First-principles data

Crystal & Space group & experiment & Method & Calculated energy band gap [eV] \\
\hline
Ba3Y4O9 & R3 & band gap = 5.59 eV (powder, diffuse reflectance) & HSE06 & 5.12 \\